DFT results

Q: What does HSEsol give for CsCdBr3 (P63/mmc)?
A: The heat of formation is -1.42 eV per atom.
When it is measured, the formation enthalpy is -743 kJ/mol, or -1.54 eV/atom (powder, 298.1 K, solution calorimetry).

Q: What does HSE06 give for CsTl4F5 (R-3m)?
A: The calculated electronic band gap is 3.47 eV.

Q: What does HSE06 give for TlAgZr₂Se₅ (P2₁/m)?
A: The calculated electronic band gap is 1.22 eV.

Q: What does r²SCAN give for ordered Hg₀.₅Cd₀.₅S (P4̄m2)?
A: The atomic volume is 25.7 A^3/atom.

Task: estimate the r²SCAN result for BaCeAc₃O₇ (R3m).
Answer: magnetization M 0.00 Bohr magnetons per atom

Q: What does HSE06 give for rhombohedral lanthanum aluminate (R3̄c)?
A: The high-frequency dielectric constant is 4.17, the lowest zone-center optical phonon frequency is 45 cm^-1 and the ω_max(Γ) with LO–TO splitting is 770 cm^-1.
As measured, it has an electronic permittivity of 4.51 (perovskite, single crystal, FTIR reflectivity with factorized TO-LO fit).

Q: What does r²SCAN give for KTiTaO₅ (P2₁/m)?
A: The ρ_calc is 4.75 g cm⁻³, the decomposition energy (negative if stable) is 70 meV atom⁻¹ and the cohesion energy is 6.47 eV per atom.

Q: What does PBE give for Fe₂CoB (Pnma)?
A: The magnetization M is 1.30 Bohr magnetons per atom.

Q: What does r²SCAN give for Li2BeSiS4 (I-4)?
A: The calculated direct band gap is 3.68 eV.

Task: estimate the r²SCAN+U result for LiBa₂AlO₄ (I4̄).
Answer: heat of formation -2.85 eV per atom

Q: What does r²SCAN give for La₂Zn₁₅Ga₂ (R3̄m)?
A: The ρ_calc is 7.43 g cm⁻³, the decomposition energy (negative if stable) is 41 meV atom⁻¹, the cohesion energy is 2.17 eV per atom and the total DOS at the Fermi energy is 0.21 per eV per atom.

Task: estimate the r²SCAN result for Ti₄ReAl₃ (I4/mmm).
Answer: magnetization M 0.21 Bohr magnetons per atom